Computed values

Formula; Space group; Case; Theory; Remark; Result; observed
NbWSi4; C2/m, monoclinic; (100)-oriented surface, 12.0 Å slab; DFT-LDA; -; calculated VBM–CBM gap 0.00 eV; -
epsilon-FeSi; -; (001)-oriented surface, 11.1 Å slab; GGA-PBEsol; doubtful; "avg. NN distance r_NN 2.281 Å; film thickness (nucleus to nucleus) 9.585 Å; minimum atomic pair distance r_min 2.264 Å"; -
InGaBi2; -; (001) film, about 15 Å thick, with P for the outermost Bi; DFT-LDA; -; average DOS within approximately ±0.2 eV of the Fermi level 0.420 states/eV per atom; -
TiRe2; P63/mmc; -; DFT-LDA; -; average DOS within approximately ±0.4 eV of the Fermi level 1.124 states/eV per atom; -
AlBN2; Cm, monoclinic; (010)-oriented surface, 4.0 Å slab; GGA-PBEsol; -; surface energy γ 2.76 J m-2; -
In4GaAlN6; P3m1, trigonal; point defect V_{N}^{0} (site 6 of 6), 36 atoms per supercell; GGA-PBE; doubtful; "total spin magnetic moment of the cell 0.000 μ_B; maximum site-projected spin moment 0.000 μ_B"; -
L10 FePt; -; (110)-oriented surface, 5.7 Å slab; SevenNet-0 (machine-learned potential); -; surface energy γ 1.78 J m-2; -
orthorhombic Sb2Se3; Pnma; Si substituting for Sb (5-fold site), 6.25% Si; DFT-LDA; -; "total spin magnetic moment of the cell 1 μ_B; maximum site-projected spin moment 0.390 μ_B"; -
Al3InP2AsSb; Pmm2, orthorhombic; -; GGA-PBE; doubtful; "ε_∞ (isotropic average) 10.64; n_∞ (orientational average) 3.262"; -
Fe2CoPd; Pmma; -; MS2; -; "average DOS within approximately ±0.4 eV of the Fermi level 0.561 states/eV per atom; DOS spin polarization near E_F -54.30 %; maximum site-projected spin moment 3.002 μ_B"; -
Heusler TiCo2Sn; Fm-3m, cubic; -; r²SCAN; -; "average DOS within approximately ±0.2 eV of the Fermi level 0.215 states/eV per atom; mean magnitude of the group velocity on the Fermi surface 4.436 10⁵ m/s; DOS spin polarization near E_F 99.40 %; maximum site-projected spin moment 1.208 μ_B"; ordered moment = 1.03 μB (for Co, Moment per Co)
Nb6SiC2N3; Amm2; -; r²SCAN; -; "density ρ 7.444 g/cm3; avg. NN distance r_NN 2.262 Å; a-axis lattice constant 5.981 Å; b-axis lattice constant 2.986 Å; c 16.28 Å; mean separation ⟨d⟩ between carbon and its 6 closest neighbors 2.274 Å"; -
ThSi2; I41/amd; (110) surface, 4.3 Å film; GGA-PBEsol; -; average DOS within approximately ±0.2 eV of the Fermi level 0.612 states/eV per atom; -
InSb3Se3Te3; -; 2D sheet; HSEsol; doubtful; conduction band minimum below the vacuum level 4.77 eV; -
Mg2CdZn3O6; P3m1, trigonal; point defect Cd_{Mg}^{0} (site 1 of 2), 36-atom simulation cell, with respect to the elemental phases; MACE-MPA-0 (machine-learned potential); -; E_form 3.29 eV; -
C14 Be2V; P63/mmc; (10-10) surface, 11.3 Å film; GGA-PBEsol; -; E_vac − E_F 4.12 eV; -
YScAl2O6; R32, rhombohedral; -; RPBE; -; formation energy per atom -2.98 eV per atom; -
MgSn2O5; Cmcm, orthorhombic; (001)-oriented surface, 10.2 Å slab; GGA-PBEsol; -; conduction band minimum below the vacuum level 5.59 eV; -
rock-salt SnSe; Fm-3m; (001) surface, 8.9 Å film; MS2; -; calculated minimum vertical band gap 0.278 eV; bulk SnSe (orthorhombic layered Pmcn, Pnma): smallest direct gap = 1.05 eV (300 K, polarised white-light reflection/transmission)
α-ZrSi; -; (001)-oriented surface, 5.3 Å slab; BLYP; doubtful: it includes the strain energy of another functional's geometry; surface energy γ 1.81 J m-2; -
MoSiC2; P63mc, hexagonal; point defect V_{Mo}^{0}, 32 atoms per supercell; GGA-PBE; -; average DOS within approximately ±0.4 eV of the Fermi level 0.368 states/eV per atom; -
RhCo; R-3m, rhombohedral; (10-10)-oriented surface, 3.8 Å slab; DFT-LDA; -; magnetization M 1.22 μ_B/atom; -
ScAl2As3; P-6m2, hexagonal; point defect V_{Sc}^{0}, 24-atom simulation cell, with respect to the elemental phases; GGA-PBE; doubtful: it includes the strain energy of another functional's geometry; E_form 3.37 eV; -
SrCu2Sb2; P4/nmm, tetragonal; -; r2SCAN+D4; -; average DOS within approximately ±0.2 eV of the Fermi level 0.296 states/eV per atom; -
TiBr3; -; sheet; HSE; -; maximum site-projected spin moment 0.906 μ_B; -
MoRu; P-6m2, hexagonal; (11-20)-oriented surface, 8.2 Å slab; GGA-PBEsol; -; "avg. NN distance r_NN 2.567 Å; film thickness (nucleus to nucleus) 6.583 Å; minimum atomic pair distance r_min 2.531 Å"; -
NbWS4; -; 2D sheet; GGA-PBE; -; "average DOS within approximately ±0.4 eV of the Fermi level 0.435 states/eV per atom; in-plane ⟨Y_2D⟩ 113.9 N/m"; -
Ta2O5; Cmmm, orthorhombic; (010)-oriented surface, 6.6 Å slab; HSE06@PBE; -; valence band maximum below the vacuum level 6.87 eV; -
Li3CrO4; Pmn21, orthorhombic; point defect F_{O} (site 2 of 3), doped with 6.25% fluorine; AM05; doubtful; total spin magnetic moment of the cell 5 μ_B; -
Cd2ZnS3; P3m1, trigonal; point defect In_{Cd} (site 1 of 2), 1 in every 8 substituted; PET-OMat-S (machine-learned potential); -; energy of substitution 0.63 eV; -
Ga5As2Sb3; Imm2, orthorhombic; (100)-oriented surface, 6.3 Å slab; r²SCAN; -; surface energy γ 0.62 J m-2; -
AgCu6; C2/m, monoclinic; (001)-oriented surface, 11.5 Å slab; r²SCAN; -; surface energy γ 1.89 J m-2; -